* Sn₈Cu₅Au₃ (space group P2/m, No. 10), Pb_Sn defect (site 3 of 4), substitution level 1/16: DFT-r2SCAN average DOS within approximately ±0.4 eV of the Fermi level 0.333 states/eV per atom
* NiRuHf₂ (space group Fm3̄m, No. 225), (1 1 0) surface plane, thickness t = 6.8 Å: DFT-PBE work function 4.12 eV
* Al₂Ga₂N₃P (space group P3m1, No. 156), S_P defect, substitution level 1/4: DFT-PBEsol average DOS within approximately ±0.4 eV of the Fermi level 0.086 states/eV per atom
* ZnCdSSe (space group Pmm2, No. 25), Cdᵢ⁰ defect, 32-site supercell: DFT-r2SCAN calculated largest spacing between adjacent energy levels near the Fermi level 0.917 eV, calculated E_gap (HOMO-LUMO) 0.917 eV [measured: Cd0.5Zn0.5S0.5Se0.5 (wurtzite, P63mc): band gap = 2.45 eV (film, 300 K, optical transmission)]
* Al₃CuAg (space group P3m1, No. 156), (112̄0) surface plane, thickness t = 8.4 Å: SCAN work function 4.53 eV
* Ga₅In₃Te₃Se₅ (space group P3m1, No. 156), In_Ga⁰ defect (site 2 of 5), 48-atom host supercell, chemical potentials taken from the elemental phases: r²SCAN+rVV10 (remark: doubtful: it includes the strain energy of another functional's geometry) energy of formation -0.08 eV
* Pt₂SnS₆ (space group P3̄m1, No. 164), V_S⁰ defect (site 3 of 3), 36-atom host supercell, chemical potentials taken from the elemental phases: PBE+D3(BJ) energy of formation 2.17 eV
* LaPd2Sb2 (space group P4/nmm): DFT-PBE (remark: doubtful: it includes the strain energy of another functional's geometry) E_form -0.77 eV atom⁻¹
* corundum-type In₂O₃: DFT-PBE E_form -1.55 eV atom⁻¹ [measured: formation enthalpy = -925.92 kJ/mol (α, 298 K)]
* Na2H8AsPO10 (space group Pm): DFT-PBEsol volume 9.9 Å³/atom
* BiSbAs2O8 (space group Pm): DFT-PBEsol calculated band-gap energy 3.22 eV
* Cd₃SSe₂ (space group I4̄m2, No. 119), (1 0 0) surface plane, thickness t = 4.3 Å: DFT-r2SCAN E_vac − E_CBM 3.70 eV
* Ag₄BrClI₂ (space group I4mm, No. 107), sheet, 1 monolayer: PBE0@PBE (remark: doubtful) VBM depth below vacuum 7.54 eV
* PdCo (space group Pmmn, No. 59): DFT-PBEsol average DOS within approximately ±0.2 eV of the Fermi level 1.115 states/eV per atom, mean carrier speed at the Fermi energy 2.907 10⁵ m/s, spin polarization near the Fermi level -75.51 %, largest local spin magnetic moment μ_spin 1.850 μB [measured: PdCo (phase not stated): ordered moment = 1.97 μB (for Co, neutron diffraction)]
* SnPt₂Li (space group P6₃/mmc, No. 194), (101̄0) surface plane, thickness t = 7.8 Å: r²SCAN+SOC (remark: doubtful: it includes the strain energy of another functional's geometry) surface energy γ 1.25 J/m^2
* Ga₄Ba₇As₉ (space group Pmmn, No. 59), V_Ba⁰ defect (7-fold site), 40-site supercell: DFT-PBEsol average DOS within approximately ±0.4 eV of the Fermi level 0.257 states/eV per atom
* V₂CO₂, sheet: DFT-PBEsol average DOS within approximately ±0.4 eV of the Fermi level 0.696 states/eV per atom, spin polarization near the Fermi level 24.16 %, largest local spin magnetic moment μ_spin 0.361 μB
* stannite Cu2HgSiTe4 (space group I-42m), neutral Cu-on-Hg antisite, 32-atom cell, from the pure elements: PBE+D3(BJ) (remark: doubtful: it includes the strain energy of another functional's geometry) energy of formation 0.68 eV
* TiN: DFT (LDA) volume 9.1 Å³/atom [measured: volume = 9.49 Å³/atom (diffraction)]
* Al₂InSe₂S, sheet: HSE06@PBE calculated band-gap energy 2.64 eV
* AlCo (space group P4/mmm, No. 123), Zn_Al defect, doped at 1 in 16, biaxially strained by -0.5% in the (001) plane: PET-OMat-S (machine-learned potential) ΔE_sub 1.07 eV
* rhombohedral GeTe, (112̄0) surface plane, thickness t = 8.4 Å: DFT-r2SCAN VBM depth below vacuum 4.90 eV
* GeSi₃ (space group R3m, No. 160), Fᵢ⁰ defect, supercell size: 28 atoms, chemical potential limit: Ge-rich: DFT-PBEsol energy of formation -1.59 eV
* beta-Si₃N₄, (0001) surface plane, thickness t = 4.4 Å: PW91 VBM depth below vacuum 5.90 eV
* NbWCr2N2 (space group P4mm): DFT-PBE a-axis length 2.999 Å, lattice parameter c 7.327 Å, crystal density 10.30 g/cm^3, ⟨dNN⟩ 2.064 Å, separation of the closest pair of atoms 1.988 Å
* WN (space group P6₃mc, No. 186), (101̄0) surface plane, thickness t = 7.5 Å: DFT-PBEsol work function 4.44 eV [measured: WN (phase not stated): work function = 5 eV (capacitor top electrode material)]
* AlBAs₂ (space group R3m, No. 160), (112̄0) surface plane, thickness t = 7.4 Å: DFT-PBE E_vac − E_CBM 4.39 eV
* ZnMgNF (space group P6̄m2, No. 187), (112̄0) surface plane, thickness t = 5.3 Å: HSEsol VBM depth below vacuum 5.33 eV
* Zn₂NaKF₆ (space group Fm3̄m, No. 225): DFT-PBE Voigt–Reuss–Hill shear modulus 31.45 GPa, Hill Young's modulus EH 82.40 GPa, highest phonon frequency at q = 0 for the cell used in the calculation 516.5 cm^-1, νH 0.310, longitudinal wave speed cL in a polycrystal 5.552 km s⁻¹, polycrystalline transverse sound velocity 2.913 km s⁻¹
* NiPtW (space group Imm2, No. 44): DFT-PBE (remark: doubtful: it includes the strain energy of another functional's geometry) E_form -0.22 eV atom⁻¹
* Al₂GaB₂As₅ (space group Imm2, No. 44), V_Al⁰ defect (site 2 of 2), 50-atom host supercell, chemical potentials taken from the elemental phases: MACE-MPA-0 (machine-learned potential) energy of formation 1.75 eV
* In₂Ga₃Sb₅ (space group R3m, No. 160), (112̄0) surface plane, thickness t = 6.7 Å: DFT (LDA) E_vac − E_CBM 4.65 eV